First-principles data

Experimentally, unstrained Na5H7Se4O18 (P-1) has a volume of 11.94 Å³/atom (diffraction). With DFT-PBEsol, we obtain for Na5H7Se4O18 [P-1] (+1.2% biaxial strain in the (010) plane) an average volume per atom of 12.1 Å^3/atom. With AM05, we obtain for Si6GeC5 [P31m] (+2% isotropic strain within the (0001) plane) a calculated E_gap of 1.32 eV. Calculations on Zn6GaAl3O12 [Cm] with DFT-PBE yield a lowest Γ-point phonon frequency excluding acoustic modes (imaginary reported as negative) of 60.67 cm-1. In the lab, YCu (B2 (CsCl type), Pm-3m) shows a band gap of 0 eV (a metal, no gap). With DFT-PBE, we obtain for B27 YCu a calculated E_gap of 0.00 eV. With r2SCAN+D3(BJ), we obtain for MgSnO2 [P21/m] a calculated smallest direct gap of 2.639 eV. When NaF (Fm-3m) is measured, the band gap is 11.6 eV (NaCl structure). Calculations on rock-salt NaF [Fm-3m] with PBEsol0 yield a calculated E_gap of 9.32 eV. With DFT-PBE, we obtain for HfMn4Al8 [I4/mmm] (+2.25% shear deformation between [110] and [001]) a DOS near EF (about ±0.4 eV) of 0.666 states/eV per atom, an E_strain of 1.815 meV/atom and a shearing stress (τ) of 1.826 GPa. Experimentally, unstrained SrTiO3 (Pm-3m) has a band gap of 3.2 eV (powder, photoelectrochemical photocurrent spectrum). Calculations on cubic strontium titanate ([001] axis strained uniaxially by -2%) with GW (G0W0@LDA) yield a calculated E_gap of 3.37 eV.